Simulation summary

Measurements on GaN (F-43m) find a band gap of 3.3 eV (cubic).
Task: estimate the G0W0 from r2SCAN result for zinc-blende GaN [F-43m] (start: r²SCAN).
Answer: smallest direct energy gap from single-shot GW with r²SCAN orbitals and eigenvalues 3.29 eV and E_g,dir − E_g (G0W0 on r2SCAN) 0.00 eV

Task: estimate the G0W0 from r2SCAN result for MoS2 [P63/mmc] (start: r²SCAN).
Answer: smallest direct energy gap from single-shot GW with r²SCAN orbitals and eigenvalues 2.21 eV and E_g,dir − E_g (G0W0 on r2SCAN) 1.05 eV

Q: What does G0W0 from r2SCAN give for BiAuO3 [Pbcm] (start: r²SCAN)?
A: The smallest direct energy gap from single-shot GW with r²SCAN orbitals and eigenvalues is 2.30 eV and the E_g,dir − E_g (G0W0 on r2SCAN) is 0.39 eV.

Task: estimate the G0W0 from r2SCAN result for ordered In0.5Al0.5Sb [I-42d] (start: r²SCAN).
Answer: smallest direct energy gap from single-shot GW with r²SCAN orbitals and eigenvalues 1.40 eV and E_g,dir − E_g (G0W0 on r2SCAN) 0.00 eV

Task: estimate the G0W0 from r2SCAN result for HfW2O8 [P-3m1] (start: r²SCAN).
Answer: smallest direct energy gap from single-shot GW with r²SCAN orbitals and eigenvalues 6.42 eV and E_g,dir − E_g (G0W0 on r2SCAN) 0.09 eV

Q: What does G0W0 from r2SCAN give for Mg2TeSe [P3m1] (start: r²SCAN)?
A: The smallest direct energy gap from single-shot GW with r²SCAN orbitals and eigenvalues is 3.55 eV and the E_g,dir − E_g (G0W0 on r2SCAN) is 0.00 eV.

In experiments on LiInTe2 (chalcopyrite, I-42d), the band gap is 1.46 eV.
Q: What does G0W0 from r2SCAN give for LiInTe2 [P-4m2]?
A: The smallest direct energy gap from single-shot GW with r²SCAN orbitals and eigenvalues is 2.13 eV and the E_g,dir − E_g (G0W0 on r2SCAN) is 0.00 eV.

Task: estimate the G0W0 from r2SCAN result for Ge2Se3 [Cmcm] (start: r²SCAN).
Answer: smallest direct energy gap from single-shot GW with r²SCAN orbitals and eigenvalues 2.07 eV and E_g,dir − E_g (G0W0 on r2SCAN) 0.20 eV

Q: What does G0W0 from r2SCAN give for Lu2ZrO5 [Cmc21] (start: r²SCAN)?
A: The smallest direct energy gap from single-shot GW with r²SCAN orbitals and eigenvalues is 6.54 eV and the E_g,dir − E_g (G0W0 on r2SCAN) is 0.00 eV.

Task: estimate the G0W0 from r2SCAN result for GeTe [P213] (start: r²SCAN).
Answer: smallest direct energy gap from single-shot GW with r²SCAN orbitals and eigenvalues 1.01 eV and E_g,dir − E_g (G0W0 on r2SCAN) 0.00 eV

Experiment gives Nd2Hf2O7 (Fd-3m) a band gap of 5.0 eV (single crystal, ultraviolet absorption).
Task: estimate the G0W0 from r2SCAN result for Nd2Hf2O7 [Fd-3m] (remark: 4f levels left out).
Answer: smallest direct energy gap from single-shot GW with r²SCAN orbitals and eigenvalues 6.07 eV and E_g,dir − E_g (G0W0 on r2SCAN) 0.03 eV

Q: What does G0W0 from r2SCAN give for Cs6Sn2O7 [P21/c] (start: r²SCAN)?
A: The smallest direct energy gap from single-shot GW with r²SCAN orbitals and eigenvalues is 4.85 eV and the E_g,dir − E_g (G0W0 on r2SCAN) is 0.00 eV.

Measurements on SiP (Cmc21) find a band gap of 1.71 eV.
Q: What does G0W0 from r2SCAN give for SiP [I4/m]?
A: The smallest direct energy gap from single-shot GW with r²SCAN orbitals and eigenvalues is 1.98 eV and the E_g,dir − E_g (G0W0 on r2SCAN) is 0.23 eV.

Experiment gives GaP (F-43m) a smallest direct gap of 2.78 eV (E0 end point of the alloy series).
Task: estimate the G0W0 from r2SCAN result for zinc-blende GaP [F-43m] (start: r²SCAN).
Answer: smallest direct energy gap from single-shot GW with r²SCAN orbitals and eigenvalues 2.92 eV and E_g,dir − E_g (G0W0 on r2SCAN) 0.50 eV

Q: What does G0W0 from r2SCAN give for Sn(NH3)ICl [P1] (start: r²SCAN)?
A: The smallest direct energy gap from single-shot GW with r²SCAN orbitals and eigenvalues is 4.44 eV and the E_g,dir − E_g (G0W0 on r2SCAN) is 0.00 eV.

Q: What does G0W0 from r2SCAN give for ZnAl4ON4 [R3m]?
A: The smallest direct energy gap from single-shot GW with r²SCAN orbitals and eigenvalues is 3.51 eV and the E_g,dir − E_g (G0W0 on r2SCAN) is 0.00 eV.

Task: estimate the G0W0 from r2SCAN result for Y4C3 [I-43d] (start: r²SCAN).
Answer: smallest direct energy gap from single-shot GW with r²SCAN orbitals and eigenvalues 1.02 eV and E_g,dir − E_g (G0W0 on r2SCAN) 0.00 eV

As measured, TaIrSn (F-43m) has a smallest direct gap of 2.4 eV (powder, diffuse reflectance).
Q: What does G0W0 from r2SCAN give for half-Heusler TaIrSn (start: r²SCAN)?
A: The smallest direct energy gap from single-shot GW with r²SCAN orbitals and eigenvalues is 2.13 eV and the E_g,dir − E_g (G0W0 on r2SCAN) is 0.86 eV.

Q: What does G0W0 from r2SCAN give for Rb4Re2O9 [P1] (start: r²SCAN)?
A: The smallest direct energy gap from single-shot GW with r²SCAN orbitals and eigenvalues is 5.29 eV and the E_g,dir − E_g (G0W0 on r2SCAN) is 0.00 eV.

Q: What does G0W0 from r2SCAN give for AlRhSe3 [R3m] (start: r²SCAN)?
A: The smallest direct energy gap from single-shot GW with r²SCAN orbitals and eigenvalues is 1.62 eV and the E_g,dir − E_g (G0W0 on r2SCAN) is 0.15 eV.

Experiment gives MgO (Fm-3m) a band gap of 7.8 eV (direct).
Q: What does G0W0 from r2SCAN give for B1 MgO (start: r²SCAN)?
A: The smallest direct energy gap from single-shot GW with r²SCAN orbitals and eigenvalues is 8.27 eV and the E_g,dir − E_g (G0W0 on r2SCAN) is 0.00 eV.

Q: What does G0W0 from r2SCAN give for AcAs [Fm-3m] (start: r²SCAN)?
A: The smallest direct energy gap from single-shot GW with r²SCAN orbitals and eigenvalues is 0.71 eV and the E_g,dir − E_g (G0W0 on r2SCAN) is 0.26 eV.